strontium sulphide (SrS) [Fm-3m], on the lattice of SrSe by PBE+D3 (remark: without LO-TO splitting) → top optical phonon 135 cm-1; vs measured: unstrained SrS (Fm-3m): zone-centre TO phonon = 185 cm⁻¹
zinc-blende InP [F-43m], -1% biaxial strain in the (001) plane by LDA (remark: without LO-TO splitting) → top optical phonon 313 cm-1; vs measured: unstrained InP (zinc blende (B3), F-43m): highest zone-centre phonon = 306.9 cm⁻¹ (confocal micro-Raman)
tantalum sulfide Ta₂S₅ [Cmmm] by PBE (remark: without LO-TO splitting) → top optical phonon 399 cm-1
strontium lead fluoride Sr₃PbF₈ [Pm-3m] by PBEsol+D3 (remark: without LO-TO splitting) → top optical phonon 367 cm-1
Co4GeSi3 [Pmc21] by SevenNet-0 (machine-learned potential) (remark: without LO-TO splitting) → top optical phonon 385 cm-1
lanthanum monoselenide (LaSe) [Fm-3m], on the lattice of LaS by LDA (remark: without LO-TO splitting) → top optical phonon 230 cm-1
copper(II) oxide (CuO) [P4₂/mmc], on the lattice of AgO by PBEsol (remark: without LO-TO splitting) → top optical phonon 343 cm-1; vs measured: unstrained CuO (monoclinic (tenorite), C2/c): highest zone-centre phonon = 625 cm⁻¹ (powder, 300 K, Raman spectroscopy)
intermetallic AlCd₂ [I4/mmm], on the lattice of AlAu2 by AM05 (remark: without LO-TO splitting) → top optical phonon 281 cm-1
intermetallic Ta₄RuAl₁₁ [C222] by MACE-MPA-0 (machine-learned potential) (remark: without LO-TO splitting) → top optical phonon 369 cm-1
γ-phosphorus(V) nitride by PBEsol (remark: without LO-TO splitting) → top optical phonon 1164 cm-1
NaCl-type caesium iodide by PBEsol (remark: without LO-TO splitting) → top optical phonon 62 cm-1; vs measured: CsI (Pm-3m): highest zone-centre phonon = 63.71 cm⁻¹ (measured phonon dispersion)
tin tungsten oxide SnWO₅ [Amm2] by PET-OMat-S (machine-learned potential) (remark: without LO-TO splitting) → top optical phonon 863 cm-1
InGaAsSb [P3m1] by PET-OMat-S (machine-learned potential) (remark: without LO-TO splitting) → top optical phonon 203 cm-1
wurtzite cadmium(II) selenide [P6₃mc], +1.2% biaxial strain in the (0001) plane by PET-OMAD-S (machine-learned potential) (remark: without LO-TO splitting) → top optical phonon 182 cm-1
wurtzite InN [P63mc], +0.5% biaxial strain in the (0001) plane by PBE+D3 (remark: without LO-TO splitting) → top optical phonon 546 cm-1; vs measured: InN (F-43m): highest zone-centre phonon = 457 cm⁻¹ (film, Raman scattering)
intermetallic ZnAl₂ [P-3m1], -1% biaxial strain in the (0001) plane by PET-OMAD-S (machine-learned potential) (remark: without LO-TO splitting) → top optical phonon 279 cm-1
rock-salt ZrN [Fm-3m] by MACE-MPA-0 (machine-learned potential) (remark: without LO-TO splitting) → top optical phonon 413 cm-1
Pb₄TeSe₃ [Pm-3m], -2.4% uniaxial strain along [111] by PBEsol (remark: without LO-TO splitting) → top optical phonon 110 cm-1
Y3Ga8 [Immm] by PET-OMat-S (machine-learned potential) (remark: without LO-TO splitting) → top optical phonon 269 cm-1
gold gallium aluminum phosphide Au₂Ga₃AlP₆ [Cm] by PET-OMat-S (machine-learned potential) (remark: without LO-TO splitting) → top optical phonon 432 cm-1
rock-salt niobium(IV) carbide, +2.4% biaxial strain in the (001) plane by PBE (remark: without LO-TO splitting) → top optical phonon 544 cm-1; vs measured: unstrained NbC (Fm-3m): zone-centre TO phonon = 17 THz (zone-centre optical mode, TO and LO not distinguished)
MoSSe, sheet, +1.2% uniaxial strain along a shortest lattice vector by PET-OMAD-S (machine-learned potential) (remark: without LO-TO splitting) → top optical phonon 430 cm-1
scandium indium aluminum nitride ScInAl₂N₄ [I-4], -2% biaxial strain in the (001) plane by PBEsol (remark: without LO-TO splitting) → top optical phonon 691 cm-1
Mg2SnTiO6 [P4/mmm] by MACE-MPA-0 (machine-learned potential) (remark: without LO-TO splitting) → top optical phonon 843 cm-1
indium gallium antimonide InGaSb₂ [P3m1], -2% biaxial strain in the (0001) plane by WC (remark: without LO-TO splitting) → top optical phonon 215 cm-1
hafnium titanium nitride HfTiN₂ [P-3m1] by PET-OMat-S (machine-learned potential) (remark: without LO-TO splitting) → top optical phonon 507 cm-1
delta-hafnium mononitride, at 2 GPa by PBEsol (remark: without LO-TO splitting) → top optical phonon 517 cm-1
chromium manganese gallium germanide CrMn₅GaGe [Amm2] by MACE-MPA-0 (machine-learned potential) (remark: doubtful: it relaxed to a cell whose proportions differ from the given one's by over 8%; without LO-TO splitting) → top optical phonon 262 cm-1
cubic SrSnO3 [Pm-3m] by PBEsol (remark: without LO-TO splitting) → top optical phonon 691 cm-1
chalcopyrite MgSiN2 [I-42d], +1% uniaxial strain along [110] by PBEsol (remark: without LO-TO splitting) → top optical phonon 864 cm-1; vs measured: unstrained MgSiN2 (wurtzite-derived orthorhombic, Pna21): highest zone-centre phonon = 1026 cm⁻¹ (powder, Raman)
t-zirconium oxide, +3.6% biaxial strain in the (001) plane, other dimensions held by PBEsol (remark: without LO-TO splitting) → top optical phonon 602 cm-1; vs measured: unstrained ZrO2 (tetragonal, P42/nmc): highest zone-centre phonon = 648 cm⁻¹ (powder, Raman spectroscopy)
trigonal tellurium [P3₁21], +0.75% uniaxial strain along [11-20] by PBE+D3(BJ) (remark: without LO-TO splitting) → top optical phonon 126 cm-1; vs measured: unstrained Te (crystalline tellurium, P3121): highest zone-centre phonon = 142 cm⁻¹ (Raman scattering)